First-principles data

Crystal	Space group	Case	experiment	Functional	Remark	Result
tetragonal Sc4CGa2	#139	-	-	HSE	-	density of states within about 0.2 eV of the Fermi level 0.336 states/eV per atom; elastic constant C11 190.2 GPa; elastic constant C12 10.51 GPa; elastic constant C13 52.55 GPa; elastic constant C33 118.8 GPa; elastic constant C44 -12.46 GPa
Cu7Ag	P-6m2	-	-	BLYP	-	density of states within about 0.2 eV of the Fermi level 0.325 states/eV per atom
orthorhombic Ti2Hf4SiGe3	#38	-2.4% [100] uniaxial strain	-	BLYP	-	density of states within about 0.2 eV of the Fermi level 0.891 states/eV per atom
tetragonal Ni6FeW	#123	under 2.5 GPa	-	r²SCAN	-	density of states within about 0.2 eV of the Fermi level 0.882 states/eV per atom; spin polarisation near the Fermi level -6.81 %; largest spin moment on one atom 3.266 μB
orthorhombic Cu5Cr	#65	in the unit cell of CrNi5	-	GGA-PBEsol	-	density of states within about 0.2 eV of the Fermi level 0.510 states/eV per atom; spin polarisation near the Fermi level 5.16 %; largest spin moment on one atom 2.836 μB; orbital moment of the most magnetic element -0.012 μB
A15 PtTi3	-	-	-	GGA-PBEsol	-	density of states within about 0.2 eV of the Fermi level 1.230 states/eV per atom; shear modulus (Hill average) 64.59 GPa; Young's modulus (Hill average) 172.3 GPa; elastic constant C11 275.8 GPa; elastic constant C12 120.8 GPa; elastic constant C44 57.16 GPa
fluorite-type PbO2	-	-	-	r²SCAN	-	density of states within about 0.2 eV of the Fermi level 0.256 states/eV per atom; mean Fermi velocity 2.119 10⁵ m/s
trigonal Mo4Ti5	#164	-	-	HSE03	-	density of states within about 0.2 eV of the Fermi level 0.865 states/eV per atom
Pr2Ru2Al2C	C2/m	-	-	r²SCAN+SOC	-	density of states within about 0.2 eV of the Fermi level 0.797 states/eV per atom; largest spin moment on one atom 1.928 μB; largest orbital moment on one atom, in size 0.442 μB
tetragonal Al3PdSr	#107	-	-	HSE	-	density of states within about 0.2 eV of the Fermi level 0.351 states/eV per atom
hexagonal Ga2CuSc6	#189	-	-	vdW-DF-cx	doubtful: the average over energy may be far from the value at the Fermi level itself, and can even change the other way	density of states within about 0.2 eV of the Fermi level 1.631 states/eV per atom
MgPdAu6	I4/mmm	-	-	TPSS	-	density of states within about 0.2 eV of the Fermi level 0.302 states/eV per atom
hexagonal SnNi2Sb	#187	ε_biax = +0.75% in the (11-20) plane	-	GGA-PBEsol	-	density of states within about 0.2 eV of the Fermi level 0.497 states/eV per atom; mean Fermi velocity 6.481 10⁵ m/s; energy relative to the unstrained cell 1.104 meV/atom; mean in-plane stress, positive in tension 1.357 GPa
orthorhombic Ni2FeTa	#38	-	-	BEEF-vdW	-	density of states within about 0.2 eV of the Fermi level 0.671 states/eV per atom; spin polarisation near the Fermi level -54.82 %; largest spin moment on one atom 1.203 μB
Fe3CoPt4	C2/m	-	-	optPBE-vdW	-	density of states within about 0.2 eV of the Fermi level 0.694 states/eV per atom; spin polarisation near the Fermi level -41.67 %; largest spin moment on one atom 2.879 μB
cubic Ni	#225	uniaxial ε_[111] = +1.5%, ε⊥ = 0	unstrained Ni (Fm-3m): ordered moment = 0.62 μB (for Ni, neutron scattering)	GGA-PBEsol	-	density of states within about 0.2 eV of the Fermi level 1.708 states/eV per atom; mean Fermi velocity 2.763 10⁵ m/s; spin polarisation near the Fermi level -80.19 %; largest spin moment on one atom 0.616 μB; energy relative to the unstrained cell 2.773 meV/atom; uniaxial stress, positive in tension 5.882 GPa
zinc-blende CoN	-	-	-	HSE	-	density of states within about 0.2 eV of the Fermi level 0.580 states/eV per atom; mean Fermi velocity 6.071 10⁵ m/s
SnGeTe3	P-31m	-2% biaxial strain in the (0001) plane	-	MGGAC	-	density of states within about 0.2 eV of the Fermi level 0.297 states/eV per atom
hexagonal SnCuSr	#194	-	-	r²SCAN+SOC	-	density of states within about 0.2 eV of the Fermi level 0.812 states/eV per atom
tetragonal TiCo2Mo	#139	under 5 GPa	-	WC	-	density of states within about 0.2 eV of the Fermi level 1.114 states/eV per atom; mean Fermi velocity 3.352 10⁵ m/s
monoclinic Ni5Ge	#12	-	-	r²SCAN	-	density of states within about 0.2 eV of the Fermi level 0.948 states/eV per atom; spin polarisation near the Fermi level -54.39 %; largest spin moment on one atom 0.448 μB
tetragonal Ga5FeEr	#123	-	-	HSE03	-	density of states within about 0.2 eV of the Fermi level 0.369 states/eV per atom; spin polarisation near the Fermi level -5.56 %; largest spin moment on one atom 3.009 μB
monoclinic CrZrMg2N4	#10	-	-	EV93	-	density of states within about 0.2 eV of the Fermi level 0.292 states/eV per atom; spin polarisation near the Fermi level 99.47 %; largest spin moment on one atom 2.233 μB
monoclinic Pb4Au2La3	#12	-	-	r²SCAN+SOC	-	density of states within about 0.2 eV of the Fermi level 0.450 states/eV per atom
monoclinic BiNiNb2	#11	ε_biax = -0.5% in the (010) plane	-	GGA-PBEsol	-	density of states within about 0.2 eV of the Fermi level 0.831 states/eV per atom; energy relative to the unstrained cell 0.217 meV/atom; mean in-plane stress, positive in tension -0.450 GPa
monoclinic MoWTaS6	#8	ε_biax = -2% in the (001) plane	-	LDA	-	density of states within about 0.2 eV of the Fermi level 0.312 states/eV per atom
orthorhombic Sn2Si2CGe3	#35	-	-	GGA-PBEsol	-	density of states within about 0.2 eV of the Fermi level 0.208 states/eV per atom
orthorhombic MoPSb	#36	ε_biax = -2.4% in the (100) plane	-	revTPSS	-	density of states within about 0.2 eV of the Fermi level 0.244 states/eV per atom
cubic PtBa4	#221	-	-	LDA	-	density of states within about 0.2 eV of the Fermi level 0.783 states/eV per atom; shear modulus (Hill average) 10.19 GPa; Young's modulus (Hill average) 27.37 GPa; elastic constant C11 51.19 GPa; elastic constant C12 18.18 GPa; elastic constant C44 7.29 GPa
tetragonal AuNi2Ti	#123	-	-	LAK	-	density of states within about 0.2 eV of the Fermi level 1.195 states/eV per atom; mean Fermi velocity 1.969 10⁵ m/s
rhombohedral TiBaP2	#166	in the unit cell of BaHfP2	-	HSE	-	density of states within about 0.2 eV of the Fermi level 0.122 states/eV per atom
tetragonal Nb7Ge	#139	+1.5% [110] uniaxial strain	-	GGA-PBEsol	-	density of states within about 0.2 eV of the Fermi level 1.091 states/eV per atom; energy relative to the unstrained cell 1.399 meV/atom; uniaxial stress, positive in tension 1.794 GPa